According to r2SCAN, orthorhombic EuTaCrB6 in Imm2, No. 44 has a formation energy of -0.5 eV/atom.

According to r2SCAN+rVV10, monoclinic Mn5Fe2S8 in C2, No. 5 has a formation energy of -0.9 eV/atom.

At the PBE level, orthorhombic RbGd2F7 in Cmmm, No. 65 shows a density of 4.70 g/cm³, an energy above competing phases of 4 meV/atom and a cohesive energy of 5.45 eV/atom.

According to HSE06, rhombohedral CsBiCl6 in R-3m, No. 166 has a calculated band gap of 1.3 eV.

At the r2SCAN level, La2Pt2Sb in Immm shows a calculated band gap of 0.0 eV.

According to r2SCAN, tetragonal RbSrBi in P4/nmm, No. 129 has a density of 4.32 g/cm³ and a cohesive energy of 2.47 eV/atom.

At the G0W0 with the Bethe-Salpeter equation (from r2SCAN) level, monoclinic NaHS in P21/m, No. 11 shows a calculated optical gap by G0W0 and the Bethe-Salpeter equation of 5.10 eV, an energy of the lowest direct exciton by G0W0 and the Bethe-Salpeter equation of 5.10 eV and a calculated binding energy of the exciton that the optical gap counts of 0.76 eV.

At the r2SCAN+rVV10 level, orthorhombic RbPbCl3 in Pnma, No. 62 shows a formation energy of -1.8 eV/atom.

Measurements on FeScO3 (R3c) find an ordered moment of 3.71 μB (for Fe, roughly, at 5 K). At the r2SCAN+rVV10 level, orthorhombic FeScO3 in Pnma, No. 62 shows a largest atomic moment of 3.66 μB, a magnetisation of 0.00 T and a lead of parallel spins over the best other order of -279 meV per magnetic atom.

According to r2SCAN+U, tetragonal MoO(PO4) in P4/n, No. 85 has a shear modulus of 47 GPa and a Young's modulus of 109 GPa.

According to r2SCAN, tetragonal SmAg4In2 in I4/mmm, No. 139 has a density of 9.31 g/cm³, an energy above competing phases of 58 meV/atom and a states at Fermi level of 0.34 per eV per atom.

According to r2SCAN+rVV10, rhombohedral Na2ReBr6 in R-3, No. 148 has a calculated band gap of 1.8 eV.

At the r2SCAN+U, from the elastic constants level, monoclinic MnO(SeO4) in C2/c, No. 15 shows a longitudinal sound speed of a polycrystal of 5.94 km/s, a shear sound speed of a polycrystal of 3.42 km/s and a Debye temperature from the elastic constants of 476 K.

According to HSE06, Sr3CeS7 in Imm2 has a calculated least direct gap of 2.04 eV.

According to PBE, tetragonal BaNi2P4 has a density of 5.03 g/cm³, an energy above competing phases of -32 meV/atom, a cohesive energy of 4.31 eV/atom and a states at Fermi level of 0.39 per eV per atom.

At the r2SCAN level, hexagonal Tm2O2Se in P63/mmc, No. 194 (remark: 4f moments left out) shows a net magnetic moment of 0.0 μB/atom.

According to r2SCAN, tetragonal BaV2H5O in I41md, No. 109 has a volume of 11 Å³/atom.

At the r2SCAN level, tetragonal EuCu2Al2 in I4/mmm, No. 139 shows a largest atomic moment of 6.73 μB, a magnetisation of 0.00 T, a size of the spin polarisation at Fermi level of 0.0 % and a lead of parallel spins over the best other order of -15 meV per magnetic atom.

In experiments on NiTiO3 (R-3), the volume is 10.08 Å³/atom (diffraction). According to r2SCAN+U, triclinic NiTiO3 in P1, No. 1 has a volume of 10 Å³/atom.

According to r2SCAN, orthorhombic ScWN3 in Pna21, No. 33 has a net magnetic moment of 0.0 μB/atom.

At the GW (G0W0@r2SCAN) level, Ag2TiBr6 in R3 shows a calculated band gap of 1.9 eV.

According to G0W0@r2SCAN, dolomite-type BaTi(BO3)2 (start: r²SCAN) has a least direct gap by G0W0 from r2SCAN of 4.97 eV and an excess of the least direct gap over the band gap by G0W0 from r2SCAN of 0.00 eV.

In the lab, Rb2MnCl4 (I4/mmm) shows a Néel temperature of 56 K (tetragonal). At the r2SCAN+U fit to orders, Monte Carlo level, tetragonal Rb2MnCl4 in I4/mmm, No. 139 shows a Néel temperature by the fit to orders of 43 K.

According to r2SCAN, rhombohedral Y2Tc3Os in R-3m, No. 166 has a density of 10.05 g/cm³, a cohesive energy of 6.05 eV/atom and a states at Fermi level of 0.906 per eV per atom.

Measurements on Cu2ZnSnS4 (I-4) find a density of 4.404 g/cm³ (single crystal). According to r2SCAN, kesterite Cu2ZnSnS4 has a density of 4.60 g/cm³, an energy above competing phases of 1 meV/atom and a cohesive energy of 3.62 eV/atom.

At the rev-vdW-DF2 level, tetragonal Pb3BiO4F in P4mm, No. 99 shows a net magnetic moment of 0.0 μB/atom.

At the HSE06 level, wolframite-type MnMoO4 shows a net magnetic moment of 0.0 μB/atom.

According to HSE06 under pressure (with r2SCAN's cells and pressures), orthorhombic K2MgSn in Cmcm, No. 63 has a HSE06 gap's slope with the logarithm of the volume of -2.37 eV and a least direct HSE06 gap's slope with the logarithm of the volume of -1.85 eV.

According to r2SCAN+U, rhombohedral Li3Mn4O7 in R3, No. 146 has a density of 4.54 g/cm³ and an energy above competing phases of 38 meV/atom.

According to PBEsol+DMFT at 600 K with a fixed double counting, MgMn3CoNi3 in R-3m (double counting: fixed, kelvin: 600) has a magnetic ions' share of the states at the poorer edge of the gap by DMFT, taken as 0 if there is no gap or a wide band sets it of 0.0 %.

According to r2SCAN+U, MnInOF3 in Amm2 has a calculated least direct gap of 2.23 eV.

According to r2SCAN, Na4Al3Ge3O12Br sodalite has a calculated least direct gap of 4.65 eV.